Computed values

r2SCAN+SOC run on GdAl2Si2 in P-3m1, (11-20) face, film 8.3 angstroms in thickness (remark: doubtful: it includes the strain energy of another functional's geometry) finished: surface energy per unit area = 1.17 J/m2
HSE run on HfSnO4 in P-421m, neutral interstitial H, cell size N_atoms = 24 finished: theoretical largest energy gap near the Fermi level = 4.210 eV, theoretical HOMO-LUMO gap = 0.000 eV
r2SCAN+D3(BJ) run on Y2ScGaN4 in C2/m, (010) face, film 6.5 angstroms in thickness finished: IP = 3.32 eV
r²SCAN run on BaSb2B2O7 in R32, substitutional Hf impurity at the Sb site, 1 in every 8 substituted (remark: doubtful: the moment doesn't fit the electron count, so bands are partly filled on this k-mesh) finished: theoretical largest energy gap near the Fermi level = 2.624 eV, theoretical HOMO-LUMO gap = 0.000 eV
LDA run on Ga2AlN2As in Imm2, Mg substituting for Al, 1 in 5 (remark: doubtful: it includes the strain energy of another functional's geometry) finished: energy of substitution = -0.07 eV
r²SCAN run on Rb2MoWBr12 in R-3m finished: net magnetic moment μ = 0.12 μB/atom
GGA-PBEsol run on In2Ga3AlN6 in R3, O substituting for N (site 4 of 4), 1 in 12 finished: energy of substitution = -1.30 eV
r2SCAN+SOC run on epsilon-Ti2N in P42/mnm, Ta substituting for Ti, 1 in 16 finished: energy of substitution = 0.70 eV
r²SCAN run on InGa2P3 in P-4m2, Ge substituting for Ga (site 2 of 2), 1 in 16 finished: cell length a = 3.969 Å, unit cell dimension c = 16.81 Å, average nearest-neighbor distance at the 4-coordinate dopant site = 2.403 Å, relative change in volume per atom = 0.312 %
r²SCAN run on CaFePN in P4/nmm finished: D(E) averaged from about 0.4 eV below to about 0.4 eV above EF = 0.342 states/eV per atom
r²SCAN run on Na4La2TcReN8 in C2 finished: median optical excitation energy = 4.996 eV
HISS run on CaPdNi3B in P6/mmm, neutral Pd vacancy, 36-atom cell finished: D(E) averaged from about 0.4 eV below to about 0.4 eV above EF = 0.257 states/eV per atom
r²SCAN run on BaTl2W2O8 in R-3m finished: theoretical energy band gap = 4.40 eV
r²SCAN run on YbCuSb in P63mc (remark: doubtful) finished: D(E) averaged from about 0.2 eV below to about 0.2 eV above EF = 0.048 states/eV per atom
GGA-PBEsol run on Mg6CdZnO8 in Cmmm, substitutional Cu impurity at the Mg site (site 2 of 2), 1 in every 12 substituted finished: energy of substitution = 4.89 eV
r2SCAN+D3(BJ) run on Na2TeI6 in R-3 finished: formation energy from the elements = -0.99 eV atom⁻¹
optB86b-vdW run on PtPdSe4 in C2/m, 2D sheet, 1-layer slab finished: electron affinity = 4.98 eV
GGA-PBEsol run on Ni6ZnGe in P4/mmm finished: net magnetic moment μ = 0.18 μB/atom
HSE run on indium monophosphide, substitutional Sb impurity at the In site, 1 in every 16 substituted (remark: doubtful) finished: theoretical largest energy gap near the Fermi level = 0.650 eV; vs observed: undoped InP (zinc blende, F-43m): band gap 1.34 eV (300 K)
r2SCAN+SOC run on TaIr2 in I41/amd, (101) surface, 7.7 Å film finished: D(E) averaged from about 0.2 eV below to about 0.2 eV above EF = 0.686 states/eV per atom
LDA run on BaIn2Te4 in I422, (100) face, film 8.5 angstroms in thickness finished: IP = 5.69 eV
GGA-PBEsol run on Pd3Ag4 in Immm, (010) face, film 5.9 angstroms in thickness finished: surface energy per unit area = 1.50 J/m2
r2SCAN+D3(BJ) run on scandium orthovanadate in P2/c finished: theoretical largest energy gap near the Fermi level = 2.209 eV, theoretical HOMO-LUMO gap = 2.209 eV; vs observed: ScVO4 (I41/amd): optical gap 3.49 eV (77 K, lowest band of the luminescence excitation spectrum)
HSE run on double perovskite Ba2InSbO6, substitutional Ta impurity at the Sb site, 1 in every 4 substituted finished: theoretical largest energy gap near the Fermi level = 3.365 eV, theoretical HOMO-LUMO gap = 3.365 eV